DFT results

Co2PtNi4 in Imm2, (010) surface, 8.7 Å film | GGA-PBEsol | surface energy σ: 2.66 J m-2
delta-Pd2Al3 in P-3m1 | optB86b-vdW | DOS near EF (about ±0.4 eV): 0.242 states/eV per atom
Sr2Ir3AgGa4 in C222, Al substituting for Ga (site 3 of 3), 1 in 12 | GGA-PBEsol | a: 6.089 Å | unit-cell edge length b: 6.102 Å | unit-cell parameter c: 10.32 Å | mean dopant–neighbour distance over the 5 closest atoms: 2.523 Å | relative variation of the volume per atom: 0.094 %
AgCu in P4/nmm, (101) face, 8.3-Å-thick slab | GGA-PBEsol | work function φ: 4.45 eV
AsGaInSb in Pmn21, aluminum atom occupying a gallium lattice site, 1-in-8 replacement | r²SCAN | calculated highest occupied to lowest unoccupied eigenvalue gap: 0.000 eV
hcp Au in P63/mmc, (11-20) surface, 8.5 Å film | HSE (remark: doubtful) | work function φ: 4.92 eV; vs observed: Au (phase not stated): work function = 5.1 eV (clean surface in vacuum)
TiCu3Zn4 in P4/mmm, Pd substituting for Cu (site 3 of 3), 1 in 12 | HISS | DOS near EF (about ±0.4 eV): 0.365 states/eV per atom
LuO4V in C2/c, tin atom occupying a lutetium lattice site, 1-in-4 replacement | HSE | calculated largest energy gap near the Fermi level: 3.100 eV | calculated highest occupied to lowest unoccupied eigenvalue gap: 0.000 eV; vs observed: undoped LuO4V (I41/amd): band gap = 3.76 eV (optical absorption)
C4Hf2NbSi in Pmc21, neutral silicon vacancy defect, 32-atom cell, μi = μi(pure element) | GGA-PBEsol | formation energy E_f: 4.26 eV
Pt2Ti in Immm, (010) face, 5.7-Å-thick slab | r²SCAN+SOC | work function φ: 4.47 eV
MoNi3Ru4 in Pmm2, iron atom occupying a ruthenium lattice site (next to 4 Mo, 4 Ni and 4 Ru), 1-in-16 replacement | GGA-PBEsol | substitution energy: 0.03 eV
TaTi2 in P6/mmm | GGA-PBEsol | Debye temperature from elastic constants: 279.2 K